DFT results

With DFT-r2SCAN, we obtain for scandium gallium aluminum nitride (ScGa$_2$Al$_3$N$_6$) in Cm a CBM effective mass of 0.46 m0.
Calculations on the Al-Cu compound AlCu in R$\bar{3}$m with EAM (force field) yield a cell volume per atom of 13.0 A^3/atom. In the lab, AlCu (C2/m) shows a volume of 14.03 Å³/atom (diffraction).
Calculations on ordered Sn$_{0.5}$Ge$_{0.5}$O$_2$ in Cmmm with rVV10 yield a cell volume per atom of 11.3 A^3/atom.
Calculations on ordered Cs$_{0.25}$K$_{0.75}$Cl(11$\bar{2}$0) in R$\bar{3}$m (6.9 Å film) with WC (remark: doubtful: it includes the strain energy of another functional's geometry) yield a surface energy of 0.27 J m-2.
With DFT-PBEsol, we obtain for tantalum niobium chromium nitride (Ta$_3$Nb$_2$CrN$_6$) in P3 a near-Fermi-level density of states (DOS, window half-width ≈ 0.4 eV) of 0.339 states/eV per atom, an electron spin polarization in an energy window around E$_F$ of 51.43 % and an E$_{mix}$ (ref. TaNbN$_2$ and TaCrN$_2$, both P$\bar{6}$) of 49.62 meV per atom.
Calculations on Ga1 Li1 S1 Se1 in Pmn2$_1$ with PET-OMat-S (machine-learned potential) (remark: doubtful: the cell is unstable against strain in DFT) yield a bulk modulus of 35 GPa.
With PBE0, we obtain for a sheet of MoSeTe in P63mc (2 layers) (remark: doubtful) an electron affinity (EA) of 3.08 eV.
Calculations on tin titanium oxide (SnTi$_3$O$_8$) in P3m1 with DFT-PBEsol yield a cell volume per atom of 25.4 A^3/atom.
Calculations on a sheet of Nb1 S1 Se1 in P$\bar{3}$m1 (3 layers) with PBE+D3(BJ) (remark: doubtful) yield an electron work function of 5.87 eV.
With PBE+D3(BJ), we obtain for a sheet of In2GaAlSe6 in Cm (2 layers) (remark: doubtful) an electron affinity (EA) of 4.25 eV.
Calculations on ZnZrO3 in R3c with DFT-PBEsol yield a cell volume per atom of 11.6 A^3/atom.
With r2SCAN+rVV10, we obtain for ordered BiScS$_{1.5}$Te$_{1.5}$ in Cm a directional harmonic mean hole mass ⟨1/m$_h$*⟩⁻¹ of 0.432 m0.
With DFT-PBEsol, we obtain for the (001) surface of α-cristobalite GeO2 in P41212 (5.4 Å film) a ⟨d$_{NN}$⟩ of 1.701 Å, a film thickness t from the outermost nuclear positions of 4.994 Å and a minimum interatomic distance of 1.630 Å.
Calculations on ordered Hf$_{0.25}$Ti$_{0.75}$N(010) in C2/m (7.6 Å film) with DFT-PBEsol yield a near-Fermi-level density of states (DOS, window half-width ≈ 0.2 eV) of 0.547 states/eV per atom.
Calculations on a sheet of Ga8Se5S3 in Cm (2 layers) with PBE+D3(BJ) (remark: doubtful) yield an electron affinity (EA) of 4.00 eV.
With PBE+D3(BJ), we obtain for Au1 S1 Sc1 Se1 in P3m1 (remark: doubtful) a c of 6.158 Å.